Simulation summary

According to AM05, B2 RhAl (space group Pm-3m, No. 221) (under 1.5 GPa) has a mean atomic volume of 13.0 Å3/atom. At the PET-OMat-S (machine-learned potential) level, CsCl-type CoAl (biaxial ε∥ = +0.8%, (001) plane) shows a mean atomic volume of 11.7 Å3/atom. In experiments on Si (Fd-3m), the volume is 20.02 Å³/atom (diffraction). At the PET-OMAD-S (machine-learned potential) level, hexagonal diamond Si (space group P6_3/mmc, No. 194) shows a mean atomic volume of 20.0 Å3/atom. At the GGA-PBEsol level, full-Heusler LuPd2Pb shows a mean atomic volume of 18.9 Å3/atom.